First-principles data

- SrCrNiP₂ (strontium chromium nickel phosphide) (#119): DFT (PBEsol) density of states N(E) averaged over approximately EF ± 0.2 eV 0.619 states/eV per atom, G_VRH 53.92 GPa, VRH Young's modulus 134.8 GPa, elastic tensor component C11 204.8 GPa, elastic tensor component C12 63.86 GPa, elastic tensor component C13 58.76 GPa
- Y-Ga-Al compound YGa₃Al₂ (#164), (101̄0) face, 7.8 Å film: r2SCAN+SOC density of states N(E) averaged over approximately EF ± 0.2 eV 0.326 states/eV per atom
- Ta₂NbWC₄ (tantalum niobium tungsten carbide) (#99), (110) face, 6.6 Å film: r2SCAN+SOC density of states N(E) averaged over approximately EF ± 0.2 eV 0.394 states/eV per atom
- Zr-Au-Al compound Zr₂AuAl₂ (#127), (100) face, 13.1 Å film: r2SCAN+SOC density of states N(E) averaged over approximately EF ± 0.2 eV 0.479 states/eV per atom
- TiMoCu (P4/nmm): OFR2 density of states N(E) averaged over approximately EF ± 0.2 eV 0.512 states/eV per atom
- Ti-Ta-Ru-Al compound Ti₂TaRu₆Al₃ (#164), (101̄0) face, 11.1 Å film: DFT (r2SCAN) density of states N(E) averaged over approximately EF ± 0.2 eV 0.429 states/eV per atom
- SrPdMnGe₂ (strontium palladium manganese germanide) (#119), (100) face, 8.5 Å film: rev-vdW-DF2 density of states N(E) averaged over approximately EF ± 0.2 eV 0.502 states/eV per atom, near-EF spin polarization 14.24 %, highest spin moment of any atom 3.355 μB
- Nb-Cu compound NbCu₂ (#191), (101̄0) face, 11.0 Å film: N12 density of states N(E) averaged over approximately EF ± 0.2 eV 0.705 states/eV per atom
- CaScSe2 (R-3m), (11-20) surface, 5.9 Å film: DFT-LDA density of states N(E) averaged over approximately EF ± 0.2 eV 0.620 states/eV per atom
- Hf₄MoGe₃ (hafnium molybdenum germanide) (#140), (101) face, 9.3 Å film: HSEsol density of states N(E) averaged over approximately EF ± 0.2 eV 0.431 states/eV per atom
- V₂TaNb₂C₅ (vanadium tantalum niobium carbide) (#12), (100) face, 13.3 Å film: hybrid DFT (HSE06) density of states N(E) averaged over approximately EF ± 0.2 eV 0.230 states/eV per atom
- Mn-Fe compound Mn₃Fe (#139), (100) face, 8.7 Å film: DFT (PBEsol) (remark: doubtful) density of states N(E) averaged over approximately EF ± 0.2 eV 1.238 states/eV per atom, near-EF spin polarization -8.06 %, highest spin moment of any atom 2.841 μB
- PdIn (P213), (001) surface, 7.8 Å film: r2SCAN+D3(BJ)-ATM (remark: doubtful) density of states N(E) averaged over approximately EF ± 0.2 eV 0.295 states/eV per atom
- Sc₅Bi₄Se (scandium bismuth selenide) (#139): r2SCAN+SOC density of states N(E) averaged over approximately EF ± 0.2 eV 0.312 states/eV per atom
- Cd2SeTe (P4/nmm): r2SCAN+D4 density of states N(E) averaged over approximately EF ± 0.2 eV 0.219 states/eV per atom
- ScPt2In (Fm-3m), (110) surface, 11.5 Å film: DFT-LDA (remark: doubtful) density of states N(E) averaged over approximately EF ± 0.2 eV 0.477 states/eV per atom
- Si₂CGe (010) (#12), 5.3 Å film: hybrid DFT (HSE06) density of states N(E) averaged over approximately EF ± 0.2 eV 0.174 states/eV per atom
- ScCu4P2 (R-3m), (11-20) surface, 9.8 Å film: HSEsol density of states N(E) averaged over approximately EF ± 0.2 eV 0.214 states/eV per atom
- VMnCoSi (vanadium manganese cobalt silicide) (#216): optPBE-vdW density of states N(E) averaged over approximately EF ± 0.2 eV 0.855 states/eV per atom, mean magnitude of the group velocity on the Fermi surface 1.827 10⁵ m/s, near-EF spin polarization 80.05 %, highest spin moment of any atom 0.624 μB
- Fe2Co2Ni (R3m), (11-20) surface, 7.4 Å film: DFT (PBEsol) density of states N(E) averaged over approximately EF ± 0.2 eV 1.189 states/eV per atom, near-EF spin polarization -67.92 %, highest spin moment of any atom 2.942 μB
- Sc4Au2AgGa (R-3m), (11-20) surface, 9.5 Å film: vdW-DF2 density of states N(E) averaged over approximately EF ± 0.2 eV 1.013 states/eV per atom
- Ag-Cu-Zn compound Ag₄CuZn₅ (#123), (110) face, 8.3 Å film: DFT (PBEsol) (remark: doubtful) density of states N(E) averaged over approximately EF ± 0.2 eV 0.219 states/eV per atom
- CoSe₂ (cobalt diselenide) (#12): DFT (r2SCAN) density of states N(E) averaged over approximately EF ± 0.2 eV 0.305 states/eV per atom
- Tb2Pd2In (P4/mbm): DFT (r2SCAN) density of states N(E) averaged over approximately EF ± 0.2 eV 1.064 states/eV per atom, near-EF spin polarization -43.20 %, highest spin moment of any atom 5.970 μB [experiment: ordered moment 8.7 μB (for Tb, 1.7 K, neutron powder diffraction)]
- UTcC₂ (uranium technetium carbide) (#62), (001) face, 11.0 Å film: hybrid DFT (HSE06) density of states N(E) averaged over approximately EF ± 0.2 eV 0.627 states/eV per atom
- Mg-Sc-Zn-In compound MgScZnIn (#216), (110) face, 7.2 Å film: DFT (r2SCAN) density of states N(E) averaged over approximately EF ± 0.2 eV 0.568 states/eV per atom
- HfPt2Au (P4/mmm): HSE12 density of states N(E) averaged over approximately EF ± 0.2 eV 0.201 states/eV per atom, mean magnitude of the group velocity on the Fermi surface 9.452 10⁵ m/s
- ordered Hf₀.₅Zr₀.₅Sb₀.₅As₀.₅ (112̄0) (#187), 9.7 Å film: r2SCAN+SOC density of states N(E) averaged over approximately EF ± 0.2 eV 0.448 states/eV per atom
- Pd-In compound Pd₃In (#59), (100) face, 4.6 Å film: hybrid DFT (HSE06) density of states N(E) averaged over approximately EF ± 0.2 eV 0.373 states/eV per atom
- W-Ru compound W₈Ru (#139), (100) face, 9.4 Å film: hybrid DFT (HSE06) density of states N(E) averaged over approximately EF ± 0.2 eV 0.647 states/eV per atom
- Pd-Cu compound PdCu₅ (#65), (100) face, 7.3 Å film: hybrid DFT (HSE06) (remark: doubtful) density of states N(E) averaged over approximately EF ± 0.2 eV 0.248 states/eV per atom
- Mg-Ir-Au compound Mg₃IrAu₂ (#123), (110) face, 6.6 Å film: r2SCAN+SOC (remark: doubtful) density of states N(E) averaged over approximately EF ± 0.2 eV 0.389 states/eV per atom